Simulation summary

Co2MnSn in F-43m was studied in r2SCAN meta-GGA, where its volume equals 14.0 Å³/atom. In experiments on Co2MnSn (Fm-3m), the volume is 13.57 Å³/atom (diffraction).
Within r²SCAN+rVV10, the (121) surface of Ba8P5H in I-4 (remark: perhaps lowered by a distortion) is found to have a surface energy of 0.64 J/m2.
Co4MnTh in P-6m2, #187 was studied in r2SCAN meta-GGA, where its volume equals 14.7 Å³/atom.
In2Ir in Fm-3m, #225 was studied in r2SCAN meta-GGA, where its bulk modulus equals 121 GPa.
Within r2SCAN meta-GGA, GaCd2CuTe4 in I-42m, #121 is found to have a density of 5.79 g/cm³, an energy above competing phases of 25 meV/atom and a cohesive energy of 2.68 eV/atom.
MgCu2GeTe4 in I-42m, #121 was studied in a photovoltaic cell's simulation (drift-diffusion, with HSE06's gap and AMSET on r²SCAN's bands), where its cell efficiency in sunlight equals 3.49 %, its fill factor in sunlight equals 48 %, its short-circuit current per watt in sunlight equals 453 mA/W and its open-circuit voltage in sunlight equals 0.16 V.
Within r²SCAN+rVV10, SnGaCuS4 in Imma, #74 is found to have a volume of 19.1 Å³/atom.
Within DFT (PBEsol), SrCu2O2 in I41/amd is found to have a shear modulus of 29 GPa and a Young's modulus of 78 GPa.
V25O32 in C2, #5 was studied in r2SCAN meta-GGA, where its density equals 5.08 g/cm³, its energy above competing phases equals 10 meV/atom and its cohesive energy equals 6.15 eV/atom.
Y(NO3)3 (yttrium nitrate) in R3, #146 was studied in G₀W₀@HSE06, where its least direct gap by G0W0 from HSE06 equals 8.80 eV and its excess of the least direct gap over the band gap by G0W0 from HSE06 equals 0.01 eV.
rock-salt tin selenide (311) in Fm-3m, #225 was studied in r²SCAN+rVV10, where its surface energy equals 0.35 J/m2.
Within r²SCAN+U, Ni3Cs2F8 in C2/m, #12 is found to have a bulk modulus of 47 GPa.